We ran HSE06 on Cd-site In (site 1 of 3) in monoclinic Cd₃Zn₄SSe₆ (No. 8) (x_In = 16.7%) and found that its calculated width of the largest electronic gap close to E_F is 1.489 eV and its calculated highest occupied to lowest unoccupied eigenvalue gap is 0.000 eV.
We ran PBE0 on Sb-site Bi (next to 2 B and 2 Ga) in monoclinic Ga₄BAs₃Sb₂ (No. 8) (1 out of 10) and found that its calculated width of the largest electronic gap close to E_F is 1.618 eV and its calculated highest occupied to lowest unoccupied eigenvalue gap is 1.618 eV.
When Zn-site Mg (site 1 of 2) in triclinic Cd₄Zn₂STe₅ (No. 1) (1 out of 6) is calculated with r2SCAN, the calculated width of the largest electronic gap close to E_F is 1.183 eV and the calculated highest occupied to lowest unoccupied eigenvalue gap is 1.183 eV.
When a neutral Cs monovacancy in monoclinic CsMgInAs₂ (No. 12) (30-atom host supercell) is calculated with PBEsol, the calculated width of the largest electronic gap close to E_F is 0.800 eV and the calculated highest occupied to lowest unoccupied eigenvalue gap is 0.000 eV.
We ran B3PW91 on a neutral Cd monovacancy (site 1 of 2) in triclinic PbCd₂Hg₂Se₅ (No. 1) (30-atom host supercell) and found that its calculated width of the largest electronic gap close to E_F is 1.102 eV.
When In-site Pb (site 3 of 4) in rhombohedral In₃N₂P (No. 146) (1 out of 12) is calculated with HSE06 (remark: doubtful: the moment doesn't fit the electron count, so bands are partly filled on this k-mesh), the calculated width of the largest electronic gap close to E_F is 0.341 eV, the calculated highest occupied to lowest unoccupied eigenvalue gap is 0.000 eV, the total spin magnetic moment of the cell is 0.750 μB and the largest local spin magnetic moment μ_spin is 0.121 μB.
We ran r²SCAN+SOC on trigonal MgPb₂SSe₂ (No. 156) and found that its calculated width of the largest electronic gap close to E_F is 0.431 eV and its calculated highest occupied to lowest unoccupied eigenvalue gap is 0.431 eV.
When triclinic NiTeO₂ (No. 1) is calculated with CAM-B3LYP, the calculated width of the largest electronic gap close to E_F is 4.135 eV, the calculated highest occupied to lowest unoccupied eigenvalue gap is 4.135 eV and the largest local spin magnetic moment μ_spin is 1.586 μB.
We ran ωB97X on Bi4Ta2O11 (P-1) and found that its calculated width of the largest electronic gap close to E_F is 9.024 eV and its calculated highest occupied to lowest unoccupied eigenvalue gap is 9.024 eV.
When In-site Pb (site 1 of 2) in cubic indium sesquioxide (1 out of 16) is calculated with PBEsol (remark: doubtful), the calculated width of the largest electronic gap close to E_F is 0.747 eV. Experimentally, undoped In2O3 (cubic bixbyite, Ia-3) has a band gap of 2.9 eV (indirect).
When a neutral Ti vacancy in Cu4TiTe4 (I-42m) (36-atom cell) is calculated with HSE06 (remark: doubtful: the moment doesn't fit the electron count, so bands are partly filled on this k-mesh), the calculated width of the largest electronic gap close to E_F is 0.745 eV, the calculated highest occupied to lowest unoccupied eigenvalue gap is 0.000 eV, the total spin magnetic moment of the cell is 1.512 μB and the largest local spin magnetic moment μ_spin is 0.140 μB.
When a neutral Al monovacancy in orthorhombic Ga₅AlP₄Sb₂ (No. 25) (48-atom host supercell) is calculated with vdW-DF3-opt2, the calculated width of the largest electronic gap close to E_F is 0.428 eV and the calculated highest occupied to lowest unoccupied eigenvalue gap is 0.000 eV.
We ran HSE06 on As-site Ge in monoclinic B₄P₂AsSb (No. 8) (1 out of 4) and found that its calculated width of the largest electronic gap close to E_F is 1.047 eV and its calculated highest occupied to lowest unoccupied eigenvalue gap is 0.000 eV.
When Mo-site W (site 1 of 2) in alpha-nickel(II) molybdate (x_W = 12.5%) is calculated with r2SCAN, the calculated width of the largest electronic gap close to E_F is 2.302 eV and the calculated highest occupied to lowest unoccupied eigenvalue gap is 2.302 eV. When undoped NiMoO4 (monoclinic alpha-NiMoO4, C2/m) is measured, the band gap is 2.35 eV (powder, UV-Vis absorption).
When triclinic NbGa₁₁Se₁₈ (No. 1) is calculated with HSE06, the calculated width of the largest electronic gap close to E_F is 1.479 eV, the calculated highest occupied to lowest unoccupied eigenvalue gap is 1.479 eV and the largest local spin magnetic moment μ_spin is 1.279 μB.
When a neutral Se monovacancy in triclinic Pb₄S₂SeTe (No. 2) (32-atom host supercell) is calculated with HSE06, the calculated width of the largest electronic gap close to E_F is 0.712 eV and the calculated highest occupied to lowest unoccupied eigenvalue gap is 0.712 eV.
When Pb-site In in trigonal CsNaPbF₆ (No. 149) (x_In = 25%) is calculated with TPSSh, the calculated width of the largest electronic gap close to E_F is 4.445 eV, the calculated highest occupied to lowest unoccupied eigenvalue gap is 0.379 eV, the total spin magnetic moment of the cell is 1 μB and the largest local spin magnetic moment μ_spin is 0.212 μB.
When Te-site Se in tetragonal CsRbTe (No. 129) (1 out of 8) is calculated with CAM-B3LYP, the calculated width of the largest electronic gap close to E_F is 5.025 eV and the calculated highest occupied to lowest unoccupied eigenvalue gap is 5.025 eV.
We ran PBEsol on Ga-site Si (site 5 of 5) in monoclinic ScGa₅Al₂N₈ (No. 8) (1 out of 10) and found that its calculated width of the largest electronic gap close to E_F is 2.349 eV and its calculated highest occupied to lowest unoccupied eigenvalue gap is 0.000 eV.
When Br-site Cl in cubic Cs₂NpBr₆ (No. 225) (1 out of 24) is calculated with vdW-DF2 (remark: not the ground state), the calculated width of the largest electronic gap close to E_F is 0.361 eV and the calculated highest occupied to lowest unoccupied eigenvalue gap is 0.000 eV.
We ran HSE06 on Ga-site Si in tetragonal GaAl₅As₆ (No. 115) (1 out of 4) and found that its calculated width of the largest electronic gap close to E_F is 1.823 eV and its calculated highest occupied to lowest unoccupied eigenvalue gap is 0.000 eV.
We ran evGW0@r²SCAN on a neutral O monovacancy in rhombohedral SrB₂MnO₆ (No. 148) (40-atom host supercell) and found that its calculated width of the largest electronic gap close to E_F is 3.887 eV and its calculated highest occupied to lowest unoccupied eigenvalue gap is 3.887 eV.
We ran LC-ωPBE on a neutral Pb-on-Mg antisite defect (next to 4 S and 2 Se) in orthorhombic Mg₂Pb₄S₅Se (No. 25) (24-atom host supercell) and found that its calculated width of the largest electronic gap close to E_F is 4.759 eV and its calculated highest occupied to lowest unoccupied eigenvalue gap is 4.759 eV.
When a neutral As self-interstitial in monoclinic K₃NaCu₂As₂ (No. 6) (32-atom host supercell) is calculated with HSE06, the calculated width of the largest electronic gap close to E_F is 0.895 eV, the calculated highest occupied to lowest unoccupied eigenvalue gap is 0.000 eV, the total spin magnetic moment of the cell is 1 μB and the largest local spin magnetic moment μ_spin is 0.194 μB.
We ran r2SCAN on O substituting for S (site 3 of 5) in NaPS3 (P21/m) (1 in 24) and found that its calculated width of the largest electronic gap close to E_F is 2.377 eV and its calculated highest occupied to lowest unoccupied eigenvalue gap is 2.377 eV.
We ran HSE06 on Hf substituting for La in LaCuO3 (Ama2) (1 in 6) and found that its calculated width of the largest electronic gap close to E_F is 1.042 eV, its calculated highest occupied to lowest unoccupied eigenvalue gap is 0.667 eV, its total spin magnetic moment of the cell is 1 μB and its largest local spin magnetic moment μ_spin is 0.635 μB.
When rhombohedral Cd₂Zn₅Te₇ (No. 160) is calculated with r²SCAN+SOC, the calculated width of the largest electronic gap close to E_F is 1.099 eV and the calculated highest occupied to lowest unoccupied eigenvalue gap is 1.099 eV.
We ran HSE06+D3(BJ) on a neutral Al monovacancy (site 1 of 2) in trigonal AlGaN₂ (No. 156) (32-atom host supercell) (remark: doubtful) and found that its calculated width of the largest electronic gap close to E_F is 1.329 eV.
We ran vdW-DF-cx on Pb-site Bi in monoclinic AgPb₂ClBr₄ (No. 12) (1 out of 6) (remark: doubtful) and found that its calculated width of the largest electronic gap close to E_F is 0.919 eV.
When a neutral In-on-Ga antisite defect in tetragonal In₄Ga₂P₃As₃ (No. 115) (24-atom host supercell) is calculated with r2SCAN, the calculated width of the largest electronic gap close to E_F is 0.751 eV and the calculated highest occupied to lowest unoccupied eigenvalue gap is 0.751 eV.
We ran HSE06+D3(BJ) on orthorhombic Au₂BrI (No. 67) and found that its calculated width of the largest electronic gap close to E_F is 2.322 eV and its calculated highest occupied to lowest unoccupied eigenvalue gap is 2.322 eV.
When a neutral Ca-on-Mg antisite defect (4-fold site) in trigonal CaMg₂AsSb (No. 156) (45-atom host supercell) is calculated with HISS, the calculated width of the largest electronic gap close to E_F is 1.882 eV and the calculated highest occupied to lowest unoccupied eigenvalue gap is 1.882 eV.